Q: What does HSE06@PBE give for Li2TaNbO6 (R-3) ((0001) biaxial strain, ε = -1.5%)?
A: The calculated smallest direct gap is 5.009 eV.

Q: What does HSE06@PBE give for SnSiO4 (P2)?
A: The calculated E_gap is 4.12 eV.

Task: estimate the GW (G0W0@PBE) result for Sr2PbTiO6 (P4mm).
Answer: calculated E_gap 1.31 eV

Q: What does DFT-PBEsol give for WNb2VO8 (Pm) (+1.5% uniaxial strain along [100])?
A: The mean atomic volume is 11.1 Å³/atom.

Task: estimate the DFT-PBEsol result for HfZrGeSiO8 (I-4).
Answer: lattice constant a 4.795 Å, lattice parameter c 10.48 Å, density ρ 6.872 g/cm^3 and mean nearest-neighbour distance 1.788 Å

Task: estimate the PET-OMat-S (machine-learned potential) result for NiAuIn2 (P2/m).
Answer: compression modulus 87 GPa

Task: estimate the MACE-MPA-0+D3(BJ) (machine-learned potential) result for CdHgSeTe (P3m1).
Answer: frequency of the lowest Γ-point optical mode (negative values denote imaginary frequencies) 23.74 1/cm

Task: estimate the DFT (LDA) result for L12 MnPt3 (Pm-3m).
Answer: DOS near EF (about ±0.2 eV) 0.864 states/eV per atom, mean Fermi velocity ⟨vF⟩ 3.881 10⁵ m/s, spin polarization near the Fermi level 36.50 % and maximum site-projected spin moment 3.555 μ_B
Experiment gives MnPt3 (Pm-3m) an ordered moment of 3.6 μB (Cu3Au type, for Mn, 77 K, neutron diffraction and magnetization).

Task: estimate the PET-OMat-S (machine-learned potential) result for TiNbO4 (Cmmm).
Answer: mean atomic volume 11.5 Å³/atom

Task: estimate the SevenNet-0+D3(BJ) (machine-learned potential) result for LiBiO3 (R-3c).
Answer: formation energy -1.30 eV/atom

Task: estimate the DFT-PBE result for zinc-blende SiGe (F-43m).
Answer: G_VRH 56.22 GPa, Young's modulus (Voigt–Reuss–Hill average) 134.6 GPa, energy per atom referenced to the Pmma structure 6.16 meV atom⁻¹, Poisson's ratio (Hill) 0.197 and estimated Vickers hardness (empirical correlation) 8.490 GPa

Q: What does rev-vdW-DF2 give for 2H-PbI2 ((0001) biaxial strain, ε = -3%) (remark: without LO-TO splitting)?
A: The ω_max(Γ) is 118 1/cm.
In the lab, PbI2 (P-3m1) shows a highest zone-centre phonon of 93.97 cm⁻¹ (film, Raman spectroscopy).

Q: What does DFT-PBEsol give for D024 HfPt3 (P63/mmc)?
A: The mean atomic volume is 15.8 Å³/atom.
Experiment gives it a volume of 15.83 Å³/atom (diffraction).

Task: estimate the DFT-PBEsol result for Cs2SnI6 (Fm-3m) ((001) biaxial strain, ε = +0.75%).
Answer: mean atomic volume 43.0 Å³/atom
In experiments on unstrained Cs2SnI6 (Fm-3m), the volume is 43.67 Å³/atom (293 K, diffraction).

Q: What does DFT-r2SCAN give for Ga4Al2P3As3 (P3m1) ([11-20] axis strained uniaxially by +0.5%)?
A: The average electron effective mass is 0.15 m_e.

Task: estimate the HSE06@PBE result for MgZnF4 (Cmmm) (+1.6% uniaxial strain along [010]).
Answer: calculated E_gap 7.68 eV

Task: estimate the r2SCAN+rVV10+SOC result for CsAsF6 (R-3).
Answer: mean atomic volume 16.1 Å³/atom

Task: estimate the DFT (LDA) result for SiSn (Pmma) (uniaxially strained by -3% along [010], zero transverse strain) (remark: without LO-TO splitting).
Answer: ω_max(Γ) 420 1/cm

Task: estimate the DFT-PBEsol result for LaLuO3 (P3m1) (remark: without LO-TO splitting).
Answer: ω_max(Γ) 528 1/cm

Q: What does SevenNet-0 (machine-learned potential) give for La3Os4Fe4B6 (Fmm2)?
A: The formation energy is -0.40 eV/atom.

Task: estimate the PET-OMat-S (machine-learned potential) result for InAlSb2 (Cm) ((100) biaxial strain, ε = -1%).
Answer: mean atomic volume 25.8 Å³/atom

Q: What does WC give for L12 TiZn3 (Pm-3m)?
A: The compression modulus is 117 GPa.

Q: What does DFT-PBE give for wurtzite MgS (P63mc)?
A: The compression modulus is 55 GPa.
Measurements on MgS (Fm-3m) find a bulk modulus of 78.9 GPa.

Task: estimate the DFT-PBE result for SrPbRu2O6 (I-42m) (+1% biaxial strain in the (001) plane, other dimensions held).
Answer: mean nearest-neighbour distance 2.133 Å, minimum first-shell distance around Sr 2.591 Å and first-shell Sr bond distance (max.) 2.812 Å